Computed values

| crystal | space group | case | theory | V/N [A^3/atom] | measured |
|---|---|---|---|---|---|
| triclinic C10H6S2 | P-1, no. 2 | 4 GPa | rVV10 | 9.5 | C10H6S2 (P-1) at ambient pressure: volume = 11.80 Å³/atom (298 K, diffraction) |
| trigonal In4Ga2Se5S | P3m1, no. 156 | ε_[1-100] = +2.4%, uniaxial | r2SCAN+D3(BJ) | 27.6 | - |
| trigonal ordered Hg0.125Zn0.875S0.75Se0.25 | P3m1, no. 156 | - | DFT (PBEsol) | 20.7 | - |
| cubic NpAl3 | Pm-3m, no. 221 | - | DFT (r2SCAN) | 19.0 | - |
| polar orthorhombic ZrO2 | - | - | DFT (PBEsol) | 11.2 | volume = 11.28 Å³/atom (diffraction) |
| monoclinic Ta5Cu | C2/m, no. 12 | - | DFT (r2SCAN) | 17.3 | - |
| tetragonal SrPtGa6 | P4/mmm, no. 123 | - | DFT (PBEsol) | 19.1 | - |
| trigonal CdV2O6 | P-31m, no. 162 | - | DFT (r2SCAN) | 11.2 | CdV2O6 (C2/m): volume = 12.01 Å³/atom (diffraction) |
| IrIn2 | Fddd | -2.25% uniaxial strain along [100] | DFT (r2SCAN) | 19.8 | - |
| triclinic C10H12N2O8S2 | P-1, no. 2 | - | rVV10 | 10.3 | volume = 10.53 Å³/atom (diffraction) |
| Cd2InTaO6 | R3 | - | DFT (PBEsol) | 12.5 | - |
| rhombohedral Ba4N2HCl | R-3m, no. 166 | - | DFT (PBEsol) | 24.8 | - |
| trigonal Sn2TiSe3Te3 | P3m1, no. 156 | - | rev-vdW-DF2 | 27.3 | - |
| Ba2Nb5O9 | P4/mmm | +2% biaxial strain in the (001) plane | PET-OMat-S (machine-learned potential) | 14.2 | unstrained Ba2Nb5O9 (P4/mmm): volume = 13.29 Å³/atom (diffraction) |
| monoclinic ZrSeTe | C2/m, no. 12 | - | r2SCAN+D3(BJ) | 28.5 | - |
| BaZrN2 | R-3m | - | hybrid DFT (HSE06) | 15.7 | - |
| orthorhombic Pt5Zn3 | Cmmm, no. 65 | ε_[001] = -2%, uniaxial | DFT (PBEsol) | 14.3 | - |
| monoclinic C4H4Cl2HgN2 | C2/c, no. 15 | - | r2SCAN+D3(BJ) | 13.0 | - |
| hexagonal TiO2 | P6_222, no. 180 | P6222 before optimization | SevenNet-0+D3(BJ) (machine-learned potential) | 19.8 | TiO2 (P42/mnm): volume = 10.39 Å³/atom (diffraction) |
| tetragonal Ti4MoCo3 | P4/mmm, no. 123 | - | DFT (r2SCAN) | 13.6 | - |
| rhombohedral AlAgF6 | R-3, no. 148 | - | WC | 11.7 | - |
| monoclinic ordered Sn0.5Si1.5GeC | Cm, no. 8 | - | PET-OMat-S (machine-learned potential) | 16.5 | - |
| TiCoNi2 | P4/mmm | -1% biaxial strain in the (001) plane | EAM (force field) | 12.3 | - |
| tetragonal Pd5Ag2Te | I4mm, no. 107 | ε_[001] = -1.2%, uniaxial | DFT (r2SCAN) | 16.6 | - |
| tetragonal IrAl8 | I4/mmm, no. 139 | -0.75% (110) biaxial strain | HISS | 15.1 | - |
| tetragonal Ti2TaMoRh2 | P4mm, no. 99 | - | HSE12s | 15.6 | - |
| rhombohedral MgLa2MoO6 | R-3, no. 148 | - | mBEEF | 12.6 | - |
| trigonal CaB2F8 | P-3m1, no. 164 | +0.8% (0001) biaxial strain | rev-vdW-DF2 | 12.5 | unstrained CaB2F8 (Pbca): volume = 12.56 Å³/atom (diffraction) |
| tetragonal ordered CdSnSe0.5S1.5 | I4/mmm, no. 139 | - | DFT (r2SCAN) | 23.0 | - |
| trigonal In3Ag2Co2Sb3 | P3m1, no. 156 | ε_[1-100] = -1.2%, uniaxial | r2SCAN+SOC | 21.2 | - |
| trigonal TiVCrN3 | P3m1, no. 156 | - | DFT (PBEsol) | 8.8 | - |
| tetragonal PuOs2Sn2 | I4/mmm, no. 139 | - | DFT (PBEsol) | 20.9 | - |